First-principles data

rock salt InAs in Fm3̄m by OFR2 → V/N 23 A^3/atom [measured: InAs (F-43m): volume = 27.79 Å³/atom (diffraction)]
SnWO₄ in I4₁md by DFT (r2SCAN) → V/N 12 A^3/atom [measured: SnWO4 (Pnna): volume = 13.65 Å³/atom (diffraction)]